We ran an estimate of Ce³⁺'s light (PBEsol ΔSCF and a learned potential's force constants, scaled to measurement) on cubic yttrium oxyfluoride (space group #216) and found that its estimated Ce³⁺ 5d–4f photoluminescence (PL) energy is 3.49 eV.
We ran DFT (r2SCAN) on CePdSi₃ (space group #107) and found that its volume is 18 Å³/atom.
We ran DFT (r2SCAN) on monoclinic Rb₂KYF₆ and found that its volume is 20 Å³/atom.
When the YOAt(0001) surface (space group #166) is calculated with r2SCAN+rVV10, the IE (semilocal DFT) is 4.89 eV and the semilocal EA is 3.26 eV.
When PdAu₅Cd (space group #8) is calculated with DFT (r2SCAN), the ΔE vs. competing phases is 23 meV atom⁻¹.
We ran r2SCAN+rVV10 on TiHCl (space group #166) and found that its energy of exfoliation is 18.6 meV/Å².
When the point defect V_Te in lanthanum oxytelluride (space group #139) is calculated with r2SCAN, against HSE06's band edges, the donor depth below E_c is 0.60 eV, the acceptor CTL w.r.t. VBM is 2.78 eV and the deepest defect transition level, from the nearer of the VBM and CBM is 1.16 eV.
When La₂ScAg (space group #225) is calculated with DFT (PBE), the total magnetic moment per atom is 0.0 μB/atom.